CoCrFeSn (F-43m) was studied in OFR2, where its calculated band gap equals 0.00 eV. Experiment gives KScS2 (R-3m) a volume of 22.76 Å³/atom (292 K, diffraction). KScS2 (P-3m1) was studied in HSE, where its volume equals 23.3 Å³/atom. AgIn2Sr (R3m) was studied in optB88-vdW, where its volume equals 28.7 Å³/atom. Within BLYP, GePd5 (C2/m) is found to have an energy of formation of -0.21 eV/atom. SSe2TeZn4 (P3m1) was studied in r²SCAN, where its energy of formation equals -0.77 eV/atom. In3Al2P2Sb3 (R3m) was studied in r²SCAN (remark: without LO-TO splitting), where its top optical phonon equals 416 cm-1. PNO2Br6 (C2/m) was studied in rVV10, where its lowest optical phonon at the zone centre (negative if imaginary) equals -496.8 cm⁻¹. TiVB4 (P6/mmm) was studied in r²SCAN, where its density of states within about 0.2 eV of the Fermi level equals 0.307 states/eV per atom, its Drude plasma energy (mean over directions) equals 5.660 eV, its Drude plasma energy (in the basal plane) equals 5.805 eV, its Drude plasma energy (along c) equals 5.359 eV, its resistivity times mean free path, ρλ (mean over directions) equals 8.936 10⁻¹⁶ Ω m² and its resistivity times mean free path, ρλ (in the basal plane) equals 8.341 10⁻¹⁶ Ω m². AsTe2 (C2/m) was studied in r2SCAN+D3(BJ) (remark: without LO-TO splitting), where its top optical phonon equals 220 cm-1. Within rVV10, PtS2SnTe2 (P3m1) (biaxial ε∥ = +2%, (0001) plane) is found to have a volume of 25.9 Å³/atom. Al3As7Ga2In2 (R3m) was studied in GGA-PBEsol, where its volume equals 24.3 Å³/atom. Within GGA-PBEsol, Cu2SnTe3 (Imm2) (biaxial ε∥ = +2%, (010) plane) (remark: without LO-TO splitting) is found to have a top optical phonon of 178 cm-1. Within DD-r2SCANH, GaAl2BP4 (P3m1) (+1% biaxial strain in the (0001) plane) is found to have a calculated smallest direct gap of 1.498 eV. Nb4WMo (P-3m1) was studied in HSE, where its density of states within about 0.2 eV of the Fermi level equals 0.742 states/eV per atom. Within r²SCAN, AlCdCrF6 (P312) (remark: doubtful: two programs disagree under PBEsol) is found to have a hole mass (harmonic mean over directions) of 1.697 m_e. KAg2SbSe4 (I-42m) was studied in r²SCAN (remark: without LO-TO splitting), where its top optical phonon equals 248 cm-1. Cu3Mg2Ni (R-3m) was studied in LAK, where its energy of formation equals -0.09 eV/atom. Within r2SCAN+rVV10, Hf3Se8Zr (P-3m1) is found to have a volume of 25.3 Å³/atom. Within r²SCAN, AlCs2ScTe4 (C2) is found to have a lattice constant a of 8.454 Å, a lattice constant b of 13.62 Å, a lattice constant c of 6.628 Å, a density of 4.016 g/cm³, a mean distance to the nearest neighbour of 2.996 Å and a β of the conventional cell of 113.2 °. Within vdW-DF3-opt1, GeLiP (P3m1) is found to have a calculated smallest direct gap of 1.733 eV. Within r²SCAN, Au2PRbTe4 (I222) (remark: without LO-TO splitting) is found to have a top optical phonon of 350 cm-1. Within HSE, Ag2MgSe4Sn (I-42m) is found to have a calculated smallest direct gap of 1.056 eV. AlB2P2Sb (P3m1) (same cell size and shape as GaB2P2Sb) was studied in HSE, where its calculated band gap equals 1.01 eV. Ge2TiNbO6 (R3) was studied in GGA-PBEsol (remark: doubtful: it includes the strain energy of another functional's geometry), where its energy of formation equals -2.13 eV/atom. ilmenite-type ZnSiO3 (R-3) (-2.25% uniaxial strain along [1-100]) was studied in HSE (remark: without LO-TO splitting), where its top optical phonon equals 821 cm-1. Within BLYP, CrGaMn2 (Fm-3m) (ε_biax = +2.4% in the (001) plane, all other strains zero) is found to have a density of states within about 0.2 eV of the Fermi level of 1.042 states/eV per atom, a mean Fermi velocity of 2.506 10⁵ m/s, a spin polarisation near the Fermi level of -39.02 % and a largest spin moment on one atom of 3.314 μB. In4K3Pb2RbSn2 (I4mm) was studied in r2SCAN+rVV10 (remark: doubtful), where its density of states within about 0.4 eV of the Fermi level equals 0.215 states/eV per atom. Within r²SCAN, Be2HgSe4Zn (Cm) ([100], [010] shear strain component = +1.8%) is found to have a mean distance to the nearest neighbour of 2.310 Å, a shortest distance from Se to its first shell of neighbours of 2.193 Å and a longest distance from Se to its first shell of neighbours of 2.619 Å. Within PET-OMat-S (machine-learned potential), Cd2SiS4 (I-42m) (+3% uniaxial strain along [100], other dimensions held) is found to have an energy relative to the unstrained cell of 3.311 meV/atom and a uniaxial stress, positive in tension of 1.371 GPa. MoNi (Pmma) was studied in optB88-vdW, where its volume equals 13.2 Å³/atom. Within optB86b-vdW, dicobalt silicide (Fm-3m) is found to have a density of states within about 0.4 eV of the Fermi level of 1.463 states/eV per atom. Within GGA-PBEsol, CaMgSb (I4/mmm) is found to have a volume of 26.0 Å³/atom.